Calculated properties

Q: What does DFT (PBEsol) give for SnSi$_2$O$_6$ (space group C2/c) (under biaxial strain of -0.5% in the (100) plane)?
A: The frequency of the lowest Γ-point optical mode (negative values denote imaginary frequencies) is 113.4 cm-1, the average high-frequency dielectric constant is 3.105 and the static refractive index n(0) averaged over directions is 1.762.

Q: What does hybrid DFT (HSE06) give for CaMgS2 (space group P4/mmm) (on the lattice of SrMgS2)?
A: The calculated E$_g$ is 2.70 eV.

Task: estimate the PBE+D3(BJ) result for In$_3$GaSe$_4$ (space group P3m1).
Answer: cell volume per atom 28.0 Å3/atom

Q: What does PW91 give for Li$_4$TeO$_5$ (space group P-1) ((010) in-plane biaxial strain of -4.5%, no out-of-plane cell relaxation)?
A: The calculated E$_g$ is 3.23 eV.

Q: What does DFT (PBE) give for ZrMoN$_2$ (space group P-3m1) (under biaxial strain of +1% in the (11-20) plane)?
A: The electronic density of states near the Fermi level (within about 0.2 eV) is 0.319 states/eV per atom, the strain energy is 4.061 meV/atom and the mean in-plane stress σ$_∥$ (positive = tensile) is 5.951 GPa.

Task: estimate the DFT-LDA result for Ni3Fe (space group R-3m).
Answer: net spin moment 1.07 Bohr magnetons per atom
Experiment gives Ni3Fe (Cu3Au type, Pm-3m) a saturation moment per atom of 1.2 μB (ordered, approximate).

Q: What does DFT (r2SCAN) give for ZrCo$_6$Ge$_6$ (space group P6/mmm) (sheared by +6.75% between the [0001] and [1-100] axes)?
A: The electronic density of states near the Fermi level (within about 0.4 eV) is 0.599 states/eV per atom, the strain energy is 17.70 meV/atom and the shear stress τ is 6.451 GPa.

Task: estimate the DFT (r2SCAN) result for TaNb$_2$N$_3$ (space group Pmn2$_1$) (under biaxial strain of -1.6% in the (001) plane).
Answer: calculated E$_g$ 0.00 eV

Task: estimate the DFT (PBE) result for Cd$_3$MgS$_2$Se$_2$ (space group P3m1) (remark: without LO-TO splitting).
Answer: highest-frequency Γ mode without LO–TO splitting 296 cm-1

Task: estimate the DFT (PBEsol) result for cubic Mg$_3$P$_2$.
Answer: calculated lowest direct bandgap 1.527 eV
Experiment gives it a band gap of 1.6 eV (approximate value).

Task: estimate the DFT (PBE) result for Ba$_2$ZnCoP$_3$ (space group C2/m).
Answer: lattice parameter along the a axis 16.29 angstrom, b 4.117 angstrom, c-axis lattice parameter 11.76 angstrom and ∠(a, c) of the conventional cell 124.6 deg

Q: What does DFT (PBE) give for wurtzite GaP (space group P6$_3$mc)?
A: The effective mass of electrons is 0.18 m_e.
In experiments on GaP (zincblende, F-43m), the electron mass is 0.35 m_e (X minimum).

Task: estimate the PET-OMat-S (machine-learned potential) result for AlGaP$_2$ (space group R3m).
Answer: C44 43.38 GPa

Q: What does DFT (PBE) give for zinc-blende GaSb (remark: without LO-TO splitting)?
A: The highest-frequency Γ mode without LO–TO splitting is 209 cm-1.
Measurements on GaSb (F-43m) find a highest zone-centre phonon of 225.6 cm⁻¹ (zinc blende, Raman scattering).

Task: estimate the rVV10 result for AlP$_2$N$_3$ (space group Fmm2).
Answer: electronic density of states near the Fermi level (within about 0.2 eV) 0.172 states/eV per atom

Q: What does PBE+D3 give for AgCuCl2 (space group P-4m2) (remark: doubtful: it relaxed to a cell whose proportions differ from the given one's by over 8%)?
A: The cell volume per atom is 19.8 Å3/atom.

Q: What does WC give for Al$_4$NPAs$_2$ (space group P-42m) (with the lattice vectors of Ga$_4$NPAs$_2$) (remark: doubtful)?
A: The electronic density of states near the Fermi level (within about 0.2 eV) is 0.033 states/eV per atom.

Task: estimate the LDA (VWN) result for tetragonal SmPd2Ga2 intermetallic (space group I4/mmm) (-1% biaxial strain in the (110) plane).
Answer: net spin moment 1.20 Bohr magnetons per atom

Q: What does PET-OMat-S (machine-learned potential) give for Y$_3$Cu$_2$ (space group P6$_3$/m) (under biaxial strain of +2% in the (11-20) plane)?
A: The strain energy is 3.741 meV/atom and the mean in-plane stress σ$_∥$ (positive = tensile) is 1.226 GPa.

Q: What does PBE+D3(BJ) give for W$_3$MoSe$_2$Te$_6$ (space group Pm) ((001) in-plane biaxial strain of +1%, no out-of-plane cell relaxation)?
A: The mean nearest-neighbor separation is 2.652 angstrom, the shortest Te nearest-neighbour distance is 2.689 angstrom and the distance from Te to its farthest first-shell neighbor is 2.839 angstrom.

Task: estimate the DFT (r2SCAN) result for Li$_3$TaSe$_2$Te$_2$ (space group Cm) (remark: doubtful: it includes the strain energy of another functional's geometry).
Answer: energy relative to the Cmm2 ordering -0.008 meV/atom

Task: estimate the MACE-MPA-0 (machine-learned potential) result for Fe$_4$Co$_3$Ni (space group Cmmm).
Answer: bulk modulus B$_0$ 196 GPa

Task: estimate the DFT (r2SCAN) result for HfTi$_2$IrSi$_4$ (space group Pm) (under biaxial strain of +2.4% in the (001) plane).
Answer: lattice parameter along the a axis 5.105 angstrom, b 3.868 angstrom, c-axis lattice parameter 6.185 angstrom, crystallographic density D$_x$ 7.873 g/cm3, mean nearest-neighbor separation 2.539 angstrom and shortest Hf nearest-neighbour distance 2.662 angstrom

Q: What does DFT (PBEsol) give for HfSiO4 (space group P-6m2) (+1% biaxial strain in the (10-10) plane)?
A: The frequency of the lowest Γ-point optical mode (negative values denote imaginary frequencies) is 21.86 cm-1, the average high-frequency dielectric constant is 2.264 and the static refractive index n(0) averaged over directions is 1.504.
Experimentally, unstrained HfSiO4 (phase not stated) has an electronic permittivity of 3.8.